Computed values

Crystal & Space group & Case & Theory & Remark & Result & experimental value \\
\hline
(110)-oriented bcc Mo surface & - & 4.5 Å thick film & spline MEAM (force field) & - & surface energy 2.56 J/m² & Mo (bcc, Im-3m): mean surface energy 2.2 J/m² \\
MnP-type CrP & - & - & r²SCAN & doubtful: it includes the strain energy of another functional's geometry & energy of formation -0.41 eV per atom & formation enthalpy -124.2 kJ/mol (298.15 K, chemical vapour transport equilibria) \\
(111)-oriented Cu3Au-type PtCu3 surface & - & 4.3 Å thick film & GGA-PBE & - & mean distance to the nearest neighbour 2.578 Å; distance between the film's outermost nuclei 2.184 Å; shortest distance between two atoms 2.572 Å & - \\
TiS3 & P21/m, no. 11 & 2D slab, 1L & PBE+D3(BJ) & - & energy of formation -1.08 eV per atom & - \\
V2MgO6 & C2/m, no. 12 & neutral vacancy on the vanadium sublattice (v_{V}), calculated in a cell of 27 atoms & r²SCAN & - & mean outward shift of the defect site's first shell of neighbours -0.072 Å; largest shift of a host atom 0.846 Å & - \\
Al2GaInN4 & Pm, no. 6 & neutral vacancy on the In sublattice (VIn), relative to the pure elements, supercell of 32 atoms & PBE+D3 & doubtful: it includes the strain energy of another functional's geometry & defect formation energy 5.36 eV & - \\
(111)-oriented vacancy-ordered double perovskite Rb2TeCl6 surface & Fm-3m, no. 225 & 12.2 Å thick film & LDA & - & ionization potential 6.28 eV & - \\
(110)-oriented γ-LiBO2 surface & - & 8.9 Å thick film & PW91 & doubtful: it includes the strain energy of another functional's geometry & surface energy 0.69 J/m² & - \\
WMoS4 & P-3m1 & - & LDA & - & calculated widest gap near the Fermi level 0.754 eV; calculated gap between filled and empty levels 0.754 eV & WMoS4 (alloy, P63/mmc): band gap 1.4 eV (photoluminescence at ambient conditions) \\
Bi2Te2Se & - & neutral Bi-on-Se antisite defect (BiSe) in a sheet, calculated in a cell of 35 atoms & GGA-PBE & - & work function 5.09 eV & - \\
C14 Al2Hf & - & - & GGA-PBEsol & - & lattice constant a 5.209 Å; lattice constant c 8.641 Å; density 7.604 g/cm³; mean distance to the nearest neighbour 2.732 Å; shortest distance between two atoms 2.541 Å & a = 5.25, c = 8.68 Å, density 7.532 g/cm³ (X-ray) \\
PtSnS4 & P2/m, no. 10 & 2D slab, 1L & LDA & - & electron affinity 5.15 eV & - \\
AlGa3O6 & Cm, no. 8 & neutral vacancy on the O sublattice (VO) (site 4 of 6), calculated in a cell of 30 atoms & GGA-PBEsol & - & mean outward shift of the defect site's first shell of neighbours -0.031 Å; largest shift of a host atom 0.353 Å & - \\
BiSi2NbO8 & I-4m2 & (100) surface, 10.3 Å film & GGA-PBE & - & surface energy 0.35 J/m² & - \\
(110)-oriented diamond cubic Sn surface & - & film thickness: 9.4 Å, termination: H & rVV10 & - & electron affinity 4.43 eV & - \\
Zn3MgO4 & P3m1, no. 156 & neutral vacancy on the O sublattice (VO) (site 4 of 4), calculated in a cell of 32 atoms & r²SCAN & - & calculated widest gap near the Fermi level 2.172 eV; calculated gap between filled and empty levels 2.172 eV & Zn3MgO4 (alloy, P63mc): band gap 3.83 eV (film, optical absorption) \\
PtPd3Si2Ge2 & Cmc21 & - & r²SCAN & - & density of states within about 0.4 eV of the Fermi level 0.260 states/eV per atom; energy of mixing from PtPd3Si4 and PtPd3Ge4 in the Cmc21 structure 10.26 meV/atom & - \\
In3Sb3Se4S2Te3 & - & sheet & GGA-PBEsol & doubtful & ionization potential 5.71 eV & - \\
WTiAgNaO6 & R3, no. 146 & - & MS2 & - & energy of formation -2.07 eV per atom & - \\
(100)-oriented WTi surface & Cmmm, no. 65 & 6.3 Å thick film & GGA-PBEsol & - & surface energy 3.00 J/m² & - \\
NbWS2Te2 & P-6m2 & Ga substituting for W, 1 in 4 & rev-vdW-DF2 & - & lattice constant a 3.395 Å; lattice constant c 13.30 Å; mean distance from the doped site to its 6 nearest neighbours 2.826 Å; change in volume per atom 1.386 % & - \\
In2AlN3 & Imm2 & (010) surface, 15.2 Å film & GGA-PBE & doubtful: it includes the strain energy of another functional's geometry & surface energy 1.50 J/m² & - \\
WNbS2Se2 & Cm, no. 8 & P replacing S (PS) (next to 2 Nb and 1 W), 1/12 substitution & optB88-vdW & - & density of states within about 0.4 eV of the Fermi level 0.457 states/eV per atom & - \\
(010)-oriented ZnCdTe2 surface & Cm, no. 8 & 6.6 Å thick film & r²SCAN & - & mean distance to the nearest neighbour 2.658 Å; distance between the film's outermost nuclei 4.929 Å; shortest distance between two atoms 2.582 Å & - \\